Calculated properties

Be₄SSe₃ (P4̄3m)
functional: PBEsol
crystal density: 3.907 g/cm^3
average distance from each atom to its closest neighbor: 2.160 Å
length of lattice vector a: 5.061 Å
mean Se–neighbor distance (4 nearest neighbors): 2.213 Å
mean S–neighbor distance (4 nearest neighbors): 2.129 Å

O₂SSeTh₂ (P4mm)
functional: r²SCAN
crystal density: 9.050 g/cm^3
average distance from each atom to its closest neighbor: 2.623 Å
mean Se–neighbor distance (13 nearest neighbors): 3.233 Å
mean S–neighbor distance (13 nearest neighbors): 3.213 Å

AlIn4Ga3N8 (P-4)
functional: PBE
crystal density: 6.154 g/cm^3
average distance from each atom to its closest neighbor: 2.013 Å
length of lattice vector a: 4.781 Å
unit-cell edge length c: 9.530 Å
mean In–neighbor distance (4 nearest neighbors): 2.168 Å
mean Al–neighbor distance (4 nearest neighbors): 1.939 Å

AsCrInO₆ (P312)
functional: PBEsol
crystal density: 6.090 g/cm^3
average distance from each atom to its closest neighbor: 1.915 Å
length of lattice vector a: 5.013 Å
unit-cell edge length c: 4.231 Å
mean In–neighbor distance (6 nearest neighbors): 2.109 Å
mean As–neighbor distance (6 nearest neighbors): 1.881 Å

Hf₂O₈SiTi (I4̄m2)
functional: PBE
crystal density: 6.661 g/cm^3
average distance from each atom to its closest neighbor: 1.792 Å
length of lattice vector a: 6.714 Å
unit-cell edge length c: 6.203 Å
mean Hf–neighbor distance (8 nearest neighbors): 2.218 Å

AlInS₃ (Cm)
functional: PBEsol
crystal density: 3.826 g/cm^3
average distance from each atom to its closest neighbor: 2.378 Å
length of lattice vector a: 15.56 Å
b-axis lattice constant: 3.734 Å
unit-cell edge length c: 7.281 Å
conventional unit-cell parameter β: 102.5 deg

GaIn₃SSe₂Te (P31m)
functional: PBE+D3(BJ)
crystal density: 5.197 g/cm^3
average distance from each atom to its closest neighbor: 2.597 Å
length of lattice vector a: 6.902 Å
unit-cell edge length c: 17.00 Å
mean S–neighbor distance (3 nearest neighbors): 2.534 Å
mean Te–neighbor distance (3 nearest neighbors): 2.816 Å

AgKO (I4/mmm)
functional: PBEsol
crystal density: 4.185 g/cm^3
average distance from each atom to its closest neighbor: 2.244 Å
length of lattice vector a: 9.753 Å
unit-cell edge length c: 5.437 Å
mean K–neighbor distance (4 nearest neighbors): 2.695 Å
observed: a = 9.925, c = 5.458 Å (diffraction); AgKO (tetragonal, I-4): density 4.04 g/cm³ (X-ray density)